BrLaO (P4/nmm, no. 129) by HSE06+D3 => unit-cell edge length a 4.112 angstrom, lattice parameter c 7.236 angstrom; vs experiment: a = 4.145, c = 7.359 Å (PbFCl type)
O2U (Fm-3m, no. 225), on the r2SCAN+U structure by HSE => theoretical bandgap 2.5 eV; vs experiment: band gap = 2.1 eV (fluorite (cubic), single crystal, spectroscopic ellipsometry)
Bi7F11O5 (C2, no. 5) by B3LYP (remark: it relaxed far from the starting structure) => theoretical bandgap 5.6 eV; vs experiment: band gap = 4.05 eV (UV-vis diffuse reflectance)
cubic CaF2, on the r2SCAN+rVV10 structure by r²SCAN (remark: of the electrons alone, at long wavelengths) => refractive index 1.48, birefringence 0.000; vs experiment: refractive index = 1.434 (at 589 nm); CaF2 (Fm-3m): size of the birefringence = 0.0025 (evaporated film, from columnar microstructure, optic axis normal to film)
pyrite-type NiS2 (Pa-3) by vdW-DF-cx => unit-cell edge length a 5.558 angstrom; vs experiment: a = 5.68 Å (cubic)
delafossite AlCuO2 (R-3m, no. 166) by r²SCAN0 => theoretical bandgap 4.6 eV
beta-Br8Nb3 by HSEsol => unit-cell edge length a 7.017 angstrom, lattice parameter c 40.604 angstrom; vs experiment: a = 7.08, c = 38.975 Å (diffraction)
rocksalt NY (Fm-3m, no. 225) by MS2 => theoretical bandgap 0.4 eV; vs experiment: band gap = 1.5 eV
Ga2Sn2S5 (Pna21) by r²SCAN, corrected for spin-orbit coupling => theoretical Eg^dir 2.01 eV
scheelite-type GeHfO4 by DFT-LDA => unit-cell edge length a 4.813 angstrom, lattice parameter c 10.368 angstrom; vs experiment: a = 4.862 Å (scheelite, X-ray diffraction)
C40 NbSi2 (P6_222, no. 180) by r²SCAN => unit-cell edge length a 4.793 angstrom, lattice parameter c 6.577 angstrom; vs experiment: a = 4.797 Å (hexagonal)
C54-Si2Ti by PET-OMATPES (a learned potential that was trained on r²SCAN), at its own relaxed structure and not DFT's => E_f -0.5 eV atom⁻¹; vs experiment: formation enthalpy = -170 kJ/mol (give or take 0.029, by high-temperature calorimetry)